Computed values

cubic O2Zr (space group Fm-3m)
functional: DFT (PBE)
remark: without LO-TO splitting
highest optical phonon frequency at Γ: 549 cm^-1
measured: O2Zr (monoclinic, P21/c): highest zone-centre phonon 757 cm⁻¹ (highest Raman-active mode, Raman spectroscopy)

Ruddlesden-Popper O4Sr2Ti (space group I4/mmm)
functional: hybrid DFT (HSE06)
remark: without LO-TO splitting
highest optical phonon frequency at Γ: 575 cm^-1
measured: highest zone-centre phonon 578 cm⁻¹ (powder, Raman)

KF (potassium fluoride) (space group Fm-3m)
functional: PBE+D3
remark: without LO-TO splitting
highest optical phonon frequency at Γ: 183 cm^-1
measured: highest zone-centre phonon 185.8 cm⁻¹

hübnerite (MnO4W)
functional: r2SCAN+rVV10
remark: without LO-TO splitting
highest optical phonon frequency at Γ: 842 cm^-1
measured: highest zone-centre phonon 885 cm⁻¹ (Raman scattering)

Be (space group P6_3/mmc)
functional: optB86b-vdW
remark: without LO-TO splitting
highest optical phonon frequency at Γ: 694 cm^-1

cubic Cl2Sr
functional: HSE06+D3
remark: without LO-TO splitting
highest optical phonon frequency at Γ: 191 cm^-1

rock-salt RbCl (space group Fm-3m)
functional: DFT (PBE)
remark: without LO-TO splitting
highest optical phonon frequency at Γ: 102 cm^-1
measured: RbCl (Fm-3m): highest zone-centre phonon 118 cm⁻¹ (film, far-infrared transmission)

orthorhombic K3S4Sb
functional: revPBE+D3
remark: without LO-TO splitting
highest optical phonon frequency at Γ: 365 cm^-1
measured: highest zone-centre phonon 390 cm⁻¹ (powder, Raman)

spinel Cr2HgS4
functional: r2SCAN+rVV10
remark: without LO-TO splitting
highest optical phonon frequency at Γ: 389 cm^-1

α-KHF2 (space group I4/mcm)
functional: PET-OMAD, harmonic, on a structure that the potential relaxed and DFT didn't
remark: without LO-TO splitting
highest optical phonon frequency at Γ: 1633 cm^-1
measured: highest zone-centre phonon 1450 cm⁻¹ (infrared absorption between 90 and 293 K)

Si-I
functional: BLYP
remark: without LO-TO splitting
highest optical phonon frequency at Γ: 490 cm^-1
measured: highest zone-centre phonon 520.9 cm⁻¹ (Raman)

epsilon-FeSi (space group P2_13)
functional: r2SCAN+D4
remark: without LO-TO splitting
highest optical phonon frequency at Γ: 490 cm^-1
measured: highest zone-centre phonon 436 cm⁻¹ (cubic B20, Raman scattering)